crystal  symmetry  case  theory  remark  result  experiment
LaFe2C2  I4/mmm  +4.5% biaxial strain in the (001) plane  PBEsol  -  average volume per atom 12.5 Å³ per atom  -
InGa6P7  Imm2  +0.8% biaxial strain in the (001) plane  PBEsol  -  largest Ga–ligand distance in the first coordination shell 2.379 Å; relative change in the (001) interplanar spacing -0.744 %  -
8H-SiC  P63mc  -1.5% uniaxial strain along [1-100]  r2SCAN  -  a 3.047 Å; lattice parameter c 20.16 Å; density 3.257 g/cm^3; average nearest-neighbor distance ⟨dNN⟩ 1.870 Å; minimum first-shell coordination distance d_min of Si 1.869 Å; largest Si–ligand distance in the first coordination shell 1.892 Å  unstrained SiC (8H, P63mc): a = 3.078, c = 20.108 Å; unstrained SiC (α (hexagonal), P63mc): density = 3.21 g/cm³
Ba2CaSe4Sr  P2/m  -  AM05  -  directionally averaged hole effective mass (harmonic mean) 0.463 m₀  -
NbVO5  Pmn21  -  r2SCAN  without LO-TO splitting  highest phonon wavenumber at q = 0 (without LO–TO splitting) 993 cm⁻¹  -
W3MoS8  P-6m2  -  HSE06  -  computed bandgap 1.35 eV  Mo0.25W0.75S2 (alloy, P63/mmc): optical gap = 1.9 eV (1 layer, reflectance contrast at room temperature)
Al4BSb5  Imm2  -  BLYP  -  average volume per atom 29.5 Å³ per atom  -
N3Y2Zr  I4/mmm  -  PBEsol  -  density of electronic states g(E) within roughly 0.2 eV on either side of the Fermi level 0.185 states/eV per atom  -